Simulation summary

HSEsol gives a 2D slab of Bi$_2$SeTe$_2$ (remark: doubtful) an ionization potential of 6.35 eV.
PBE gives tetragonal ordered Al$_{0.5}$Ga$_{0.5}$P in #115 (4/4 superlattice) a volume of 20.9 Å³ per atom.
PET-MAD-S 1.6+D3(BJ) (machine-learned potential) predicts that a 2D slab of Zn$_2$PI has an energy of formation of -0.38 eV per atom.
PBE+D3(BJ) gives a sheet of InSe (two layers, turned 180°, Se over Se) an electron affinity of 4.53 eV.
r2SCAN gives Fe2Co3Pt3 in P-4m2 a density of states within about 0.4 eV of the Fermi level of 0.643 states/eV per atom, a spin polarisation near the Fermi level of -54.25 % and a largest spin moment on one atom of 3.287 μB.
PET-MAD-S 1.6 (machine-learned potential) gives orthorhombic In$_4$AsPSb$_2$ in #16 (3/3 superlattice) a bulk modulus of 51 GPa.
LDA predicts that cubic BaTiO$_3$ in #221 has a volume of 12.3 Å³ per atom. In the lab, it shows a volume of 12.86 Å³/atom (diffraction).
PET-OMat-S (machine-learned potential) predicts that orthorhombic titanium sulfide TiS in #63 has a volume of 14.8 Å³ per atom. As measured, TiS (R-3m) has a volume of 14.86 Å³/atom (diffraction).